Calculated properties

| formula | symmetry | system | theory | result | experiment |
|---|---|---|---|---|---|
| ordered Cd<sub>0.2</sub>Zn<sub>0.8</sub>S<sub>0.4</sub>Te<sub>0.6</sub> | Cm, #8 | - | PET-OMAD-S (machine-learned potential) | shear modulus (Hill average) 23.47 GPa; Young's modulus (Hill average) 61.60 GPa; Poisson's ratio (Hill average) 0.312; longitudinal speed of sound in a polycrystal 3.990 km/s; transverse speed of sound in a polycrystal 2.085 km/s; elastic Debye temperature 236.7 K | - |
| MnIr<sub>5</sub> | Cmmm, #65 | - | PET-OMat-S (machine-learned potential) | shear modulus (Hill average) 185.6 GPa; Young's modulus (Hill average) 442.8 GPa; Poisson's ratio (Hill average) 0.193; longitudinal speed of sound in a polycrystal 4.952 km/s; transverse speed of sound in a polycrystal 3.054 km/s; elastic Debye temperature 414.9 K | - |
| FePtPdCu | I-4m2, #119 | - | EAM (force field) | shear modulus (Hill average) 49.54 GPa; Young's modulus (Hill average) 136.2 GPa; elastic constant C11 239.7 GPa; elastic constant C12 158.9 GPa; elastic constant C13 169.6 GPa; elastic constant C33 183.1 GPa | - |
| La<sub>3</sub>NbO<sub>7</sub> | Pnma, #62 | - | r2SCAN meta-GGA | shear modulus (Hill average) 60.73 GPa; Young's modulus (Hill average) 154.2 GPa; Poisson's ratio (Hill average) 0.270; longitudinal speed of sound in a polycrystal 5.573 km/s; transverse speed of sound in a polycrystal 3.130 km/s | Poisson's ratio = 0.267 (polycrystal, 97.3% dense, ultrasonic pulse-echo) |
| ordered Mg<sub>1.5</sub>Zn<sub>0.25</sub>Cd<sub>0.25</sub>CoSi | Cm, #8 | - | SevenNet-l3i5 (machine-learned potential) | shear modulus (Hill average) 45.73 GPa; Young's modulus (Hill average) 118.6 GPa; Poisson's ratio (Hill average) 0.297; longitudinal speed of sound in a polycrystal 5.894 km/s; transverse speed of sound in a polycrystal 3.170 km/s; elastic Debye temperature 424.3 K | - |
| K<sub>2</sub>MnBr<sub>4</sub> | I4/mmm, #139 | in the Rb<sub>2</sub>MnBr<sub>4</sub> lattice | DFT (PBEsol) | shear modulus (Hill average) 7.57 GPa; Young's modulus (Hill average) 19.26 GPa; elastic constant C11 31.58 GPa; elastic constant C12 6.34 GPa; elastic constant C13 7.65 GPa; elastic constant C33 21.82 GPa | - |
| ThTeF2 | Pmmn | - | r2SCAN meta-GGA | shear modulus (Hill average) 41.63 GPa; Young's modulus (Hill average) 109.6 GPa; Poisson's ratio (Hill average) 0.317; longitudinal speed of sound in a polycrystal 4.281 km/s; transverse speed of sound in a polycrystal 2.217 km/s | - |
| ScHf<sub>3</sub>C<sub>2</sub>O<sub>2</sub> | P3m1, #156 | - | MACE-MPA-0 (machine-learned potential) | shear modulus (Hill average) 65.13 GPa; Young's modulus (Hill average) 174.9 GPa; elastic constant C11 376.9 GPa; elastic constant C12 122.6 GPa; elastic constant C13 79.56 GPa; elastic constant C33 359.5 GPa | - |
| Rb<sub>2</sub>Ag<sub>2</sub>HfSe<sub>4</sub> | C222, #21 | - | MACE-MPA-0 (machine-learned potential) | shear modulus (Hill average) 9.32 GPa; Young's modulus (Hill average) 24.23 GPa; Poisson's ratio (Hill average) 0.300; longitudinal speed of sound in a polycrystal 2.520 km/s; transverse speed of sound in a polycrystal 1.347 km/s; elastic Debye temperature 141.6 K | - |
| ordered Sc<sub>0.5</sub>In<sub>0.5</sub>BN<sub>2</sub> | P4/mmm, #123 | - | PET-MAD-S 1.6 (machine-learned potential) | shear modulus (Hill average) 125.1 GPa; Young's modulus (Hill average) 312.5 GPa; elastic constant C11 334.6 GPa; elastic constant C12 138.2 GPa; elastic constant C13 143.3 GPa; elastic constant C33 345.5 GPa | - |
| Co<sub>5</sub>Cu<sub>2</sub>Al<sub>7</sub> | Cmmm, #65 | - | PET-OMat-S (machine-learned potential) | shear modulus (Hill average) 54.26 GPa; Young's modulus (Hill average) 145.7 GPa; Poisson's ratio (Hill average) 0.343; longitudinal speed of sound in a polycrystal 6.146 km/s; transverse speed of sound in a polycrystal 3.006 km/s; elastic Debye temperature 438.4 K | - |
| CaTcF<sub>6</sub> | P312, #149 | - | PET-MAD-S 1.6 (machine-learned potential) | shear modulus (Hill average) 13.35 GPa; Young's modulus (Hill average) 35.46 GPa; elastic constant C11 40.02 GPa; elastic constant C12 22.79 GPa; elastic constant C13 34.24 GPa; elastic constant C33 75.56 GPa | - |
| Fe<sub>4</sub>RhGa<sub>5</sub> | P4/mmm, #123 | - | PET-OMat-S (machine-learned potential) | shear modulus (Hill average) 65.12 GPa; Young's modulus (Hill average) 172.7 GPa; elastic constant C11 215.6 GPa; elastic constant C12 125.6 GPa; elastic constant C13 144.5 GPa; elastic constant C33 233.2 GPa | - |
| CsBrF<sub>2</sub> | P6<sub>3</sub>/mmc, #194 | in the CsIF<sub>2</sub> lattice | BLYP | shear modulus (Hill average) 3.00 GPa; Young's modulus (Hill average) 8.06 GPa; elastic constant C11 12.58 GPa; elastic constant C12 5.49 GPa; elastic constant C13 5.73 GPa | - |
| ordered InP<sub>0.5</sub>As<sub>0.5</sub> | P-4m2, #115 | - | DFT-LDA | shear modulus (Hill average) 30.99 GPa; Young's modulus (Hill average) 80.33 GPa; energy relative to the P3m1 structure -7.63 meV/atom; Poisson's ratio (Hill average) 0.296; Vickers hardness (empirical estimate) 4.679 GPa; longitudinal speed of sound in a polycrystal 4.457 km/s | - |
| BaNd2O4 | Cmcm | - | MACE-MPA-0 (machine-learned potential) | shear modulus (Hill average) 40.77 GPa; Young's modulus (Hill average) 107.0 GPa; Poisson's ratio (Hill average) 0.313; longitudinal speed of sound in a polycrystal 4.810 km/s; transverse speed of sound in a polycrystal 2.511 km/s; elastic Debye temperature 319.3 K | - |